DFT results

monoclinic Hf2O3Se (space group P2_1/c, no. 14) by DFT (r2SCAN) → formation energy per atom -3.15 eV/atom
Cu6Ge5O14(CO4) (space group P1) by r²SCANh → calculated bandgap energy 3.21 eV
orthorhombic Th5Pt2In4 (space group Pbam, no. 55), (310) surface by DFT (r2SCAN) → surface energy per unit area 1.14 J/m2
orthorhombic Cd3Te2Cl2 (space group Amm2, no. 38) by G0W0 from r²SCAN (with r²SCAN's spin-orbit coupling added) → calculated E_g^dir (G0W0+SOC) 2.19 eV, calculated minimum direct gap minus fundamental gap from G0W0 with spin-orbit coupling 0.02 eV
rhombohedral Sr2IrAl (space group R3m, no. 160) by r²SCAN+rVV10 → volume 32.6 Å³ per atom
hexagonal Fe7Al2Si4 (space group P6/mmm, no. 191) by DFT (r2SCAN) → largest site-resolved magnetic moment 2.86 μB, μ_0M_s 1.08 T, magnitude of the spin polarization at the Fermi level 7 %, energetic preference for ferromagnetism over the lowest-lying alternative ordering 26 meV per magnetic atom
trigonal BaCdO2 (space group P3_121, no. 152) by hybrid DFT (HSE06) → calculated bandgap energy 2.98 eV
CsZnScS3 (space group Cmcm), (010) surface by r²SCAN+rVV10 → VBM depth below vacuum 2.73 eV
full-Heusler Ru2VSi by DFT (r2SCAN) → bulk modulus K 273 GPa
rhombohedral RhAsSe (space group R-3, no. 148) by r²SCAN+rVV10 → net spin moment 0.00 μB/atom
ε-Hf3N2 by DFT (r2SCAN) → theoretical density 13.50 g/cm3, E_coh 7.34 eV/atom, total DOS at the Fermi energy 0.251 per eV per atom
Ga4AlN5 (space group I-4) by hybrid DFT (HSE06) → calculated bandgap energy 3.54 eV [experiment: Al0.2Ga0.8N (alloy, wurtzite, P63mc): band gap = 3.88 eV (film, 295 K, optical transmission)]